Simulation summary

r2SCAN+rVV10 predicts that HgGa<sub>4</sub>Sb<sub>4</sub>Te in R3m has a cutoff MFP giving half of the total lattice thermal conductivity at 300 K by the BTE with the r2SCAN meta-GGA of 23.1 nm, a r2SCAN-BTE orientationally averaged lattice thermal conductivity at 300 K in the isotopically pure limit of 3.10 W/(m·K) and a fractional four-phonon contribution to the inverse lifetime of heat-carrying phonons at 300 K from Boltzmann transport theory at the r2SCAN level of 25.4 %.
r2SCANh predicts that BaErAl<sub>3</sub>SiO<sub>3</sub>N<sub>4</sub> in P6<sub>3</sub>mc has a high-frequency relative permittivity of 4.02, a lowest optical phonon frequency at Γ of 82 1/cm and a highest Γ-point phonon frequency including LO–TO splitting of 955 1/cm.
HSE06 hybrid DFT gives Ba<sub>2</sub>Bi<sub>2</sub>O<sub>5</sub> in P2<sub>1</sub>/c a calculated minimum direct band gap of 3.10 eV, a theoretical density of 7.46 g/cm^3 and an energy relative to competing phases of 28 meV/atom.
HSE06+D3 gives CdI2-type HfS<sub>2</sub> a low-frequency dielectric constant of 23. Measurements on HfS2 (P-3m1) find a static permittivity of 23.1 (CdI2 type, in the basal plane, 298 K, from oscillator fit to reflectance, infrared reflectance).
r2SCAN, for the best-conducting or the mean polarisation predicts that Zr<sub>6</sub>Sn<sub>2</sub>O in P4/mnc (remark: above a zero of ε1 at 0.44 eV that is too damped to count) has a first plasmon energy E<sub>p</sub> (best-conducting or mean polarisation) of 16.04 eV.
r2SCAN meta-GGA gives MnRhAl<sub>2</sub> in P4/mmm an incompressibility of 131 GPa.
r2SCAN+rVV10 predicts that Na<sub>2</sub>Zr(OH)<sub>6</sub> in P-3 has a formation energy of -1.8 eV per atom.
phonons alone in r2SCAN, at 300 K predicts that Zr<sub>2</sub>PS<sub>2</sub> in R-3m has an electron λ<sub>mfp</sub> (300 K, r2SCAN) of 2.3 nm.
r2SCAN meta-GGA gives the (1 0 -1) surface of ScNb<sub>2</sub>O<sub>6</sub> in P2<sub>1</sub>/c a specific surface energy of 1.0 J m⁻².
isotropic Eliashberg theory in r2SCAN predicts that Zr<sub>3</sub>AlO in Cmcm has an isotropic Migdal–Eliashberg critical temperature of 0.5 K.
r2SCAN meta-GGA gives HfZrN in Pmn21 a magnetic moment per atom of 0.0 μB per atom.
QSGW gives tetradymite-type Sb<sub>2</sub>Te<sub>2</sub>Se in R-3m a calculated band gap of 0.4 eV. Measurements on it find a band gap of 0.34 eV (296 K, optical transmission).